First-principles data

Formula & Symmetry & Case & Functional & Remark & Result & experiment \\
\hline
PtIrSi$_4$ & P4/mmm & - & r²SCAN & - & density of states within about 0.2 eV of the Fermi energy 0.194 states/eV per atom & - \\
GeZrO$_4$ & Pmn2$_1$ & - & r²SCAN & - & harmonic average of the effective mass of holes over crystal directions 1.801 m0 & - \\
PdNa$_2$C$_2$ & P-3m1 & - & optB88-vdW & - & conduction-band effective mass 0.22 m0 & - \\
A15 Cr$_3$Ge & - & - & AM05 & - & calculated energy band gap 0.00 eV & band gap 0 eV (A15, a metal, no gap) \\
HfSSe & - & two-dimensional (2D) nanosheet, biaxial strain ε$_∥$ = +0.5% & DFT-LDA & doubtful & IP 5.83 eV & - \\
Al$_5$Ni & P4/mmm & - & GGA-PBE & - & K$_0$ 96 GPa & - \\
matlockite-type SrFCl & P4/nmm & - & PET-OMat-S (machine-learned potential) & - & atomic volume 20.4 A^3/atom & volume 19.74 Å³/atom (diffraction) \\
barium zinc oxide & P3$_1$21 & - & r²SCAN & - & calculated direct band gap 2.900 eV & - \\